DFT results

crystal & symmetry & case & experiment & theory & remark & result \\
\hline
InAlO & P3 & - & - & DFT (r2SCAN) & - & total magnetic moment per atom 0.0 μ_B/atom \\
Fe$_3$Co$_4$B$_3$ (10-10) & P6$_3$mc & - & - & DFT (r2SCAN) & - & work function Φ 4.3 eV \\
Cs$_2$BaTe$_2$ & Ibam & - & - & r2SCAN+rVV10 & - & theoretical E$_{gap}$ 2.4 eV \\
Ba$_5$Zr$_2$P$_3$ & P2/m & - & - & DFT (r2SCAN) & the magnetic order is undecided & total magnetic moment per atom 0.1 μ_B/atom \\
Sr$_3$Au$_2$O$_4$ & C2/m & - & - & DFT (r2SCAN) & - & total magnetic moment per atom 0.0 μ_B/atom \\
HfTiCrMn$_3$ & R-3m & u: 5.6, double counting: fixed, bands: pbesol, kelvin: 600 & - & PBEsol+DMFT at 600 K with U = 5.6 eV and a fixed double counting, paramagnetic & - & DMFT gap in the paramagnetic phase 0.0 eV; DFT+DMFT mass enhancement factor 1.98; γ per formula unit (DMFT) 44.5 mJ/(mol K²); maximum persistent local magnetic moment along one axis in the paramagnetic state (DMFT) 0.99 μ_B; largest DMFT instantaneous local moment m$_{inst}$ along the spin quantisation axis 2.31 μ_B \\
Cs$_4$Pb$_8$Sn & I4mm & - & - & r2SCAN+rVV10 & - & volume per atom 45 Å³ per atom \\
Hf$_2$NbO$_6$ & P6$_3$/mmc & - & - & DFT (r2SCAN) & - & ΔE$_f$ -3.2 eV per atom \\
VO$_2$F (vanadium dioxide fluoride) & Cc & - & - & hybrid DFT (HSE06) & - & theoretical lowest direct bandgap 2.86 eV \\
Ba2CrRuO6 & #186 & - & - & DFT (r2SCAN) & - & ρ 6.53 g/cm3; decomposition energy (negative if stable) -30 meV/atom; cohesive energy 5.49 eV per atom \\
SnSe$_3$ & P2 & - & - & r2SCAN+rVV10 & - & ρ 5.39 g/cm3; decomposition energy (negative if stable) 20 meV/atom; cohesive energy 3.21 eV per atom \\
CdGeBi$_2$ & I-42d & - & - & the relaxation of a second structure type (r2SCAN) & - & DFT-calculated bandgap of the α-NaFeO$_2$-type phase 0.00 eV \\
NiV$_2$Cl$_6$ & C2/m & - & - & r2SCAN+U & - & largest local moment 2.48 μ_B; J$_s$ 0.00 T; energy by which FM order is favored over the best competing order -23 meV per magnetic atom \\
ZnPdScF$_7$ & P-1 & - & - & r2SCAN+rVV10 & - & volume per atom 13 Å³ per atom \\
MgSiO3 & C2/c & - & MgSiO3 (bridgmanite, Pnma): bulk modulus 253 GPa (X-ray diffraction) & DFT (r2SCAN) & - & bulk modulus B 107 GPa \\
Ga3TiS6 & P-31m & - & - & r2SCAN+rVV10 & the magnetic order is undecided & largest local moment 0.72 μ_B; J$_s$ 0.00 T; energy by which FM order is favored over the best competing order 0.0 meV per magnetic atom \\
AlZrMoS$_5$ & I-4m2 & - & - & r2SCAN+rVV10 & the magnetic order is undecided & total magnetic moment per atom 0.0 μ_B/atom \\
ScPt$_4$Al & P4/mmm & - & - & DFT (r2SCAN) & - & ΔE$_f$ -1.1 eV per atom \\
CsRb$_2$As & Fm-3m & - & - & DFT (r2SCAN) & - & ρ 4.02 g/cm3; decomposition energy (negative if stable) 12 meV/atom; cohesive energy 1.66 eV per atom \\
BeAlBC$_4$ & Pnma & - & - & a learned potential, on a structure that the potential relaxed and DFT didn't & - & equilibrium volume V$_0$ from ML force field relaxation only (no DFT relaxation) 9.22 Å³ per atom; energy of formation ΔE$_f$ from a machine-learned interatomic potential at the geometry optimized with that potential rather than DFT 0.333 eV per atom; ML-potential decomposition energy (negative if stable, structure relaxed by the potential and not by DFT) 508 meV/atom \\
Ba3RuNb4O14F & P4bm & - & - & DFT (r2SCAN) & - & bulk modulus B 141 GPa \\
Nb3MnC & #129 & - & - & DFT (r2SCAN) & - & total magnetic moment per atom 0.0 μ_B/atom \\
RuNbO$_4$ & I4$_1$md & bands: r2scan, kelvin: 600 & - & r2SCAN+DMFT on the frontier bands at 600 K, paramagnetic & - & paramagnetic DMFT energy gap in a low-energy model of the frontier bands 0.0 eV; persistent local magnetic moment along one axis in the paramagnetic state (frontier-band DMFT) 0.7 μ_B \\
Al$_2$O$_3$ (aluminum(III) oxide) & C2/m & - & Al2O3 (α, R-3c): formation enthalpy -1675.7 kJ/mol & r2SCAN+U & - & ΔE$_f$ -3.3 eV per atom \\
MnCoB$_4$ & Pmn2$_1$ & - & - & DFT (r2SCAN) & - & volume per atom 7 Å³ per atom \\
TiCu3P2 & P21/c & - & - & r2SCAN+rVV10 & - & ΔE$_f$ -0.4 eV per atom \\
Ca$_2$PdZrO$_6$ & P2$_1$ & - & - & DFT (r2SCAN) & - & ΔE$_f$ -2.6 eV per atom \\
ordered CoGe$_{0.5}$Si$_{0.5}$ (001) & P2$_1$ & NM calculation & - & DFT (r2SCAN) & - & surface energy per unit area 1.7 J m⁻² \\
Fe2CoGe & F-43m & - & saturation moment per atom 1.35 μB (polycrystal, 5 K, SQUID magnetometry at 5 T) & DFT (r2SCAN) & - & largest local moment 2.84 μ_B; J$_s$ 1.49 T; spin polarization ratio at the Fermi energy (absolute value) 40 %; energy by which FM order is favored over the best competing order 100 meV per magnetic atom \\
AgBi$_2$SbO$_6$ & P-1 & - & - & r2SCAN+rVV10 & - & ρ 8.42 g/cm3; decomposition energy (negative if stable) 38 meV/atom; cohesive energy 4.10 eV per atom \\
SrLaCuN$_2$ & P4/nmm & - & - & DFT (r2SCAN) & - & ΔE$_f$ -0.9 eV per atom \\
CuZr$_2$N$_3$ & Immm & - & - & DFT (r2SCAN) & - & bulk modulus B 185 GPa \\